DFT results

compound; space group; case; lab value; method; remark; volume per atom [Å³/atom]
CuC4N2H4Cl2; C2/m; at 1.5 GPa; CuC4N2H4Cl2 (C2/m) at ambient pressure: volume = 11.75 Å³/atom (295 K, diffraction); r²SCAN+D3(BJ); -; 10.7
RhIn2; Fm-3m; -; -; r²SCAN-L; -; 21.5
CsNaCdS2; I-4m2; -; -; PBEsol+D3; -; 26.6
rocksalt indium nitride; Fm-3m; -; InN (P63mc): volume = 15.39 Å³/atom (diffraction); DFT-LDA; -; 12.3
C4O6; P21/c; -; -; r²SCAN+D3(BJ); -; 11.1
Ba2CdB2O6; C2/m; under uniaxial strain of +2% in the [010] direction; -; r²SCAN+rVV10; -; 13.5
LaThN2I; P21/m; under an applied pressure of 2 GPa; -; GGA-PBEsol; -; 24.0
EuIrCuZn; R3m; -; -; r²SCAN; -; 19.9
AgCuSc2Se4; I-42m; under uniaxial strain of +0.75% in the [001] direction; -; PET-OMAD-S (machine-learned potential); -; 25.0
TaNbGaB; Cm; -; -; HISS; -; 14.8
TiTaNbIr; F-43m; (001) in-plane biaxial strain of -1%; -; PET-MAD-S 1.6 (machine-learned potential); -; 16.1
chalcopyrite silver gallium selenide; I-42d; -; volume = 24.42 Å³/atom (diffraction); PET-MAD-S 1.6 (machine-learned potential); -; 24.9
SrCaTi2O6; R3; -; -; GGA-PBEsol; -; 12.4
KCaBN2; I-4m2; -; -; PET-OMAD-S (machine-learned potential); -; 20.2
Zn3In3AsP2Te3; Cm; -; -; HISS; -; 27.2
fcc palladium; -; under uniaxial strain of +3.6% in the [110] direction; unstrained Pd (Fm-3m): volume = 14.75 Å³/atom (diffraction); DFT-LDA; -; 14.2
Sr2SnGe2; P2/m; -; -; HSE; -; 28.3
Co2PtNi; I4/mmm; (100) in-plane biaxial strain of -2%; -; GGA-PBEsol; -; 11.5
Au3Ag4; Immm; under uniaxial strain of +3.6% in the [010] direction; -; EAM (force field); -; 16.9
Hg3ZnSeTe3; Pmm2; (001) in-plane biaxial strain of +1.6%; -; rev-vdW-DF2; -; 33.7
zincblende magnesium selenide; -; -; -; r²SCAN; -; 26.3
CaTe; P63/mmc; -; CaTe (Fm-3m): volume = 31.93 Å³/atom (diffraction); GGA-PBEsol; -; 31.6
1T-TaSe2; P-3m1; -; TaSe2 (P63/mmc): volume = 21.58 Å³/atom (diffraction); r²SCAN+D3(BJ); -; 22.0
Hf3NbAl2C2; P3m1; -; -; PET-MAD-S 1.6 (machine-learned potential); -; 15.9
YAlN2; P2/m; -; -; r²SCAN; -; 11.7
KGdTe2; R-3m; under uniaxial strain of +0.8% in the [0001] direction; unstrained KGdTe2 (R-3m): volume = 35.66 Å³/atom (diffraction); HSE; -; 36.6
Pt5Tl; Cmmm; -; -; GAM; -; 16.9
Sn5S2SeTe2; C2/m; -; -; HISS; -; 27.8
AuLi; Pmma; -; -; BEEF-vdW; doubtful: it relaxed to a cell whose proportions differ from the given one's by over 8%; 15.9
TaAl; P21/m; -; -; r²SCAN+rVV10+SOC; -; 16.4
SrAl2C2; P-3m1; (0001) in-plane biaxial strain of +2.4%; -; rSCAN; -; 14.7
rhombohedral lead zirconate; R3c; -; PbZrO3 (Pbam): volume = 14.27 Å³/atom (100 K, diffraction); vdW-DF-C09; -; 14.2